We ran DFT-PBE on half-Heusler HfPtGe (under biaxial strain of +2% in the (110) plane, other dimensions fixed) and found that its computed band gap is 0.88 eV.
When Ir2Sb (Fm-3m) is calculated with MACE-MPA-0 (machine-learned potential), the lowest optical phonon frequency at Γ (imaginary shown as negative) is 140.0 cm-1.
When Hf2Li (I4/mmm) is calculated with PET-OMat-S (machine-learned potential), the lowest optical phonon frequency at Γ (imaginary shown as negative) is 123.0 cm-1.
When Ru3Mo (Pm-3m) is calculated with DFT-PBEsol, the density is 11.99 g/cm3, the mean distance to the closest neighbouring atom is 2.694 angstrom, the cell parameter a is 3.809 angstrom and the Ru-site bond length averaged over the 8 nearest neighbours is 2.694 angstrom.
When copper is calculated with DFT-PBEsol, the DOS within ~0.2 eV of EF is 0.299 states/eV per atom, the average electron speed at the Fermi level is 10.86 10⁵ m/s, the modulus of rigidity (Hill average) is 60.02 GPa, the polycrystalline Young's modulus (Hill) is 160.9 GPa, the C11 is 208.9 GPa and the C12 is 147.4 GPa. As measured, it has a shear modulus of 48.3 GPa (293 K, 99.9% purity), a Young's modulus of 120 GPa (hard drawn), a C11 of 169 GPa and a C12 of 121 GPa (fcc, single crystal, 298 K).
When wurtzite boron phosphide (P6₃mc, hexagonal) (biaxially strained by +2.4% in the (11-20) plane) is calculated with SCAN, the direction-averaged hole mass mh (harmonic mean) is 0.355 m_e, the E_strain is 17.38 meV/atom and the mean in-plane stress (negative in compression) is 10.40 GPa.
We ran WC on As1 Co1 Ti1 (F-43m, cubic) (in the unit cell of TiCoSb) and found that its computed band gap is 1.15 eV.
We ran SCAN on rock salt yttrium monoselenide (Fm-3m, cubic) and found that its DOS within ~0.2 eV of EF is 0.483 states/eV per atom and its average electron speed at the Fermi level is 8.772 10⁵ m/s.
When Co1 Ta2 (I4/mcm, tetragonal) is calculated with LAK, the DOS within ~0.2 eV of EF is 0.828 states/eV per atom.
We ran DFT-PBEsol on AuCu3-type YIn₃ (biaxially strained by +1.5% in the (001) plane) (remark: doubtful) and found that its ρ(300 K) is 13.3 uOhm cm. In experiments on unstrained YIn3 (Pm-3m), the resistivity is 8 μΩ cm (single crystal, 295 K, four-wire resistance).
We ran HSE06@PBE on layered LiRhO2 (R-3m) and found that its computed band gap is 3.27 eV.
When rhombohedral antimony (R-3m, rhombohedral) (+1% uniaxial deformation along [1-100]) is calculated with DFT-r2SCAN, the direction-averaged ωp is 2.358 eV and the direction-averaged resistivity scaling figure of merit (ρ0λ) is 84.90 10⁻¹⁶ Ω m².
We ran PBE+D3 on Ba3 Cd1 O4 (Pm-3m, cubic) and found that its Debye temperature (elastic) is 307.5 K.
We ran DFT-PBEsol on Be3 Cd1 Te4 (P-43m, cubic) and found that its volume per atom is 25.0 Å³/atom.
When Co2 Ru1 Ta1 (P4/mmm, tetragonal) is calculated with PET-OMAD-S (machine-learned potential) (remark: without LO-TO splitting), the highest optical phonon frequency at Γ is 249 cm-1.
We ran vdW-DF2 on C3 Ti1 Zr2 (P-3m1, trigonal) and found that its DOS within ~0.2 eV of EF is 0.156 states/eV per atom.
When magnesium germanium nitride (R-3m, rhombohedral) (biaxially strained by +3% in the (0001) plane) is calculated with DFT-PBEsol, the volume per atom is 10.0 Å³/atom.
When antifluorite potassium sulfide is calculated with DFT-PBEsol, the volume per atom is 33.0 Å³/atom. Measurements on it find a volume of 33.65 Å³/atom (diffraction).
We ran LAK on Al2 C2 Ca1 (P-3m1, trigonal) and found that its ΔHf is -0.34 eV per atom.
When C2 V1 Zr1 (P4/mmm, tetragonal) is calculated with DFT-PBEsol, the K0 is 259 GPa.
We ran AM05 on B2 TaMo (in the unit cell of WMo) and found that its DOS within ~0.2 eV of EF is 0.524 states/eV per atom.
When 2H-tin disulfide (external pressure of 0.5 GPa) is calculated with LDA (VWN), the computed band gap is 0.94 eV. In the lab, SnS2 (P-3m1) shows a band gap of 2.1 eV (n-type).
When ordered ScAs₀.₇₅P₀.₂₅ (Pm-3m, cubic) is calculated with DFT (LDA), the volume per atom is 18.8 Å³/atom.
When D022 vanadium trialuminide (I4/mmm, tetragonal) (-2.4% uniaxial deformation along [110]) is calculated with DFT-PBE (remark: without LO-TO splitting), the highest optical phonon frequency at Γ is 422 cm-1.